Computed values

Calculations on Ru2 W1 Zn1 (space group Fm-3m) (external pressure of 10 GPa) with PET-OMat-S (machine-learned potential) yield a lowest optical phonon at the zone centre (negative if imaginary) of 144.6 cm⁻¹.
Measurements on unstrained Ba5 O15 Ta4 (P-3m1) find a volume of 14.29 Å³/atom (298 K, diffraction). Calculations on Ba5 O15 Ta4 (space group P-3m1) (uniaxial strain ∥ [1-100]: +1.6%) with DFT (r2SCAN) yield a volume of 14.5 Å³/atom.
Calculations on Ge1 Sb4 Se7 (space group P-3m1) with r2SCAN+rVV10 (remark: doubtful: the gap is so narrow that the bands may be inverted) yield a mean electron mass of 0.14 m_e.
With DFT (r2SCAN), we obtain for cesium orthoborate (space group P63/m) a mean electronic relative permittivity of 2.403 and a long-wavelength refractive index (mean over directions) of 1.550.
With rev-vdW-DF2, we obtain for Ge3 Pb1 S2 Se4 Sn2 (space group Amm2) an energy of formation of -0.40 eV/atom.
Calculations on B2 Bi1 Fe1 O6 (space group R-3) with DFT (r2SCAN) (remark: not the ground state) yield an energy of formation of -2.05 eV/atom.
With PET-OMat-S (machine-learned potential), we obtain for C1 Ge1 Si1 (space group P-3m1) a volume of 14.9 Å³/atom.
With HSE06+BSE, we obtain for MgZnSe2 (space group P3m1) (at 1.5 GPa) a refractive index at 589 nm with excitons of 2.678.
With DFT (PBEsol), we obtain for Br1 Cl5 Cs2 Sn2 (space group Cm) a lowest optical phonon at the zone centre (negative if imaginary) of -33.13 cm⁻¹, a mean electronic relative permittivity of 3.925 and a long-wavelength refractive index (mean over directions) of 1.981.
Calculations on Al1 Bi1 Li1 O6 Sc1 (space group R3) with DFT (r2SCAN) yield a hole mass (harmonic mean over directions) of 3.491 m_e, a highest zone-centre vibration of the computed cell of 686.1 cm⁻¹ and an energy of mixing from LiSc2BiO6 and LiAl2BiO6 in the R3 structure of 22.26 meV/atom.
With PET-OMAD-S+D3(BJ) (machine-learned potential), we obtain for 4H-tin(IV) sulfide (shear strain of +5.4% between the [0001] and [1-100] directions) (remark: doubtful: it relaxed to a cell whose proportions differ from the given one's by over 8%) a lowest optical phonon at the zone centre (negative if imaginary) of 29.07 cm⁻¹.
Calculations on HfTi2WN4 (space group Pmm2) with r2SCAN+rVV10 yield a density of states within about 0.2 eV of the Fermi level of 0.408 states/eV per atom.
Calculations on Hg5 Mg1 Se4 Te2 (space group P3m1) with DFT (r2SCAN) (remark: without LO-TO splitting) yield a top optical phonon of 245 cm-1.
With DFT (r2SCAN), we obtain for Co2 Hf1 Si2 (space group I4/mmm) a lattice constant a of 3.698 Å, a lattice constant c of 9.554 Å, a density of 8.960 g/cm³, a mean distance to the nearest neighbour of 2.347 Å, a shortest distance from Co to its first shell of neighbours of 2.218 Å and a longest distance from Co to its first shell of neighbours of 2.218 Å.
Calculations on LiRuAs (space group P-62m) with DFT (LDA) yield a density of states within about 0.2 eV of the Fermi level of 0.333 states/eV per atom.
With OFR2, we obtain for Mg2Pd3Sb (space group P-3m1) (+2.4% biaxial strain in the (0001) plane) (remark: doubtful) an energy relative to the unstrained cell of 11.95 meV/atom.
With HSE06+D3(BJ), we obtain for O1-nickel(IV) oxide (uniaxial strain ∥ [1-100]: +1.5%) a theoretical band gap of 2.23 eV.
Calculations on Ga1 Pd4 Sn1 Zn2 (space group P4/mmm) with PET-OMAD-S (machine-learned potential) yield a volume of 14.8 Å³/atom.
Calculations on ordered Rb2Se0.5S2.5 (space group Cm) with TM yield a mean electron mass of 0.60 m_e.
Calculations on Pb3 Se3 Sn1 Te1 (space group R3m) ((0001) in-plane biaxial strain of -3%) with DFT (PBEsol) yield a volume of 28.2 Å³/atom.
With SevenNet-l3i5 (machine-learned potential), we obtain for Al1 Cu2 Si1 (space group Fm-3m) a lowest optical phonon at the zone centre (negative if imaginary) of 94.38 cm⁻¹.
With DFT (r2SCAN), we obtain for Cs2 Na1 Se3 Ta1 Te1 (space group Cm) an energy of formation of -1.21 eV/atom.
With hybrid DFT (HSE06), we obtain for F2 K1 Tl1 (space group R-3m) an energy of formation of -2.26 eV/atom.
With DFT (PBEsol), we obtain for Mn1 P1 Se1 (space group Pmn21) (remark: doubtful: the gap is so narrow that the bands may be inverted) a hole mass (harmonic mean over directions) of 1.277 m_e.